DFT results

According to PET-MAD-S 1.6 (machine-learned potential), Al$_{4}$As$_{3}$Sb (#38) (remark: without LO-TO splitting) has a top zone-centre optical mode of 370 cm^-1. At the r2SCAN+D3(BJ) level, Hf$_{3}$SSe$_{4}$Te (#156) (-0.5% uniaxial strain along [11-20]) (remark: without LO-TO splitting) shows a top zone-centre optical mode of 300 cm^-1. At the hybrid DFT (HSE06) level, Ge$_{2}$SiC (#156) (remark: without LO-TO splitting) shows a top zone-centre optical mode of 764 cm^-1. At the DFT-PBEsol level, GaInNAs (#31) (-3% biaxial strain in the (001) plane, other dimensions held) (remark: without LO-TO splitting) shows a top zone-centre optical mode of 600 cm^-1. When NbTe2 (monoclinic distorted 1T, C2/m) at ambient pressure is measured, the highest zone-centre phonon is 254.1 cm⁻¹ (Raman spectroscopy). At the HSE06+D3(BJ) level, 1T-NbTe$_{2}$ (at 2 GPa) (remark: without LO-TO splitting) shows a top zone-centre optical mode of 288 cm^-1. At the DFT-PBEsol level, CrNi$_{4}$ (#87) (remark: without LO-TO splitting) shows a top zone-centre optical mode of 292 cm^-1. At the hybrid DFT (HSE06) level, YZrBi (I4/mmm) (remark: without LO-TO splitting) shows a top zone-centre optical mode of 216 cm^-1. At the DFT (r2SCAN) level, Ca$_{2}$RhPt$_{3}$ (#166) (+4.5% shear strain between [1-100] and [0001]) (remark: without LO-TO splitting) shows a top zone-centre optical mode of 243 cm^-1. According to PET-OMat-S (machine-learned potential), HgZnCdSe$_{3}$ (#9) (remark: without LO-TO splitting) has a top zone-centre optical mode of 194 cm^-1. According to DFT-PBEsol, Y$_{3}$InO (#221) (remark: without LO-TO splitting) has a top zone-centre optical mode of 407 cm^-1. At the DFT-PBEsol level, Co2AlGe2 (P-3m1) (+1% biaxial strain in the (0001) plane) (remark: without LO-TO splitting) shows a top zone-centre optical mode of 346 cm^-1. According to PET-OMat-S (machine-learned potential), TaIr (#62) (remark: without LO-TO splitting) has a top zone-centre optical mode of 190 cm^-1. At the DFT-PBEsol level, Cd$_{4}$MgSTe$_{4}$ (#160) (remark: without LO-TO splitting) shows a top zone-centre optical mode of 277 cm^-1. At the DFT (r2SCAN) level, Al2SSeTe (Cm) (remark: without LO-TO splitting) shows a top zone-centre optical mode of 418 cm^-1. According to DFT (r2SCAN), Pb$_{2}$SnS$_{2}$Te (#156) (remark: without LO-TO splitting) has a top zone-centre optical mode of 222 cm^-1. At the DFT (r2SCAN) level, Ta4Nb (R-3m) (remark: without LO-TO splitting) shows a top zone-centre optical mode of 179 cm^-1. At the r2SCAN+D3(BJ) level, ilmenite CdSnO3 (R-3) (+1.5% uniaxial strain along [11-20]) (remark: without LO-TO splitting) shows a top zone-centre optical mode of 626 cm^-1. According to PET-MAD-S 1.6 (machine-learned potential), TiNb$_{2}$Si$_{2}$ (#127) (remark: without LO-TO splitting) has a top zone-centre optical mode of 444 cm^-1. At the DFT (LDA) level, GeSbSe$_{3}$ (#148) (+1% uniaxial strain along [1-100]) (remark: without LO-TO splitting) shows a top zone-centre optical mode of 314 cm^-1. At the DFT (r2SCAN) level, ZnTiN$_{2}$ (#122) (+2.25% shear strain between [001] and [100]) (remark: without LO-TO splitting) shows a top zone-centre optical mode of 772 cm^-1. According to r2SCAN+D3(BJ), Ba$_{2}$Cd$_{2}$O$_{2}$SeTe (#156) (remark: without LO-TO splitting) has a top zone-centre optical mode of 509 cm^-1. At the MACE-MPA-0 (machine-learned potential) level, Na$_{2}$MoOBr$_{5}$ (#107) (remark: not the ground state; without LO-TO splitting) shows a top zone-centre optical mode of 903 cm^-1. According to DFT-PBEsol, Sr$_{2}$AgSb (#166) (remark: without LO-TO splitting) has a top zone-centre optical mode of 119 cm^-1. At the vdW-DF3-opt2 level, YPt2Al3 (P6/mmm) (remark: without LO-TO splitting) shows a top zone-centre optical mode of 463 cm^-1. At the MACE-MPA-0+D3(BJ) (machine-learned potential) level, HfSeH2 (R-3m) (-2% biaxial strain in the (0001) plane) (remark: without LO-TO splitting) shows a top zone-centre optical mode of 1406 cm^-1. At the DFT-PBEsol level, Sr5MgS6 (C2/m) (remark: without LO-TO splitting) shows a top zone-centre optical mode of 260 cm^-1. At the DFT-PBEsol level, chalcopyrite CdSnP$_{2}$ (#122) (+2.25% shear strain between [001] and [100]) (remark: without LO-TO splitting) shows a top zone-centre optical mode of 340 cm^-1. At the PET-MAD-S 1.6 (machine-learned potential) level, Ca2CN2F2 (P-3m1) (remark: without LO-TO splitting) shows a top zone-centre optical mode of 2064 cm^-1. At the DFT (r2SCAN) level, FeAlO$_{4}$ (#14) (remark: not the ground state; without LO-TO splitting) shows a top zone-centre optical mode of 791 cm^-1. At the MACE-MPA-0 (machine-learned potential) level, AgInGeO$_{4}$ (#82) (remark: without LO-TO splitting) shows a top zone-centre optical mode of 727 cm^-1. Experiment gives unstrained MoTe2 (P63/mmc) a highest zone-centre phonon of 290 cm⁻¹ (micro-Raman). According to rev-vdW-DF2, 2H-MoTe$_{2}$ (-1% biaxial strain in the (0001) plane) (remark: without LO-TO splitting) has a top zone-centre optical mode of 286 cm^-1. According to DFT-PBEsol, ZrNb$_{5}$C$_{6}$ (#123) (remark: without LO-TO splitting) has a top zone-centre optical mode of 635 cm^-1.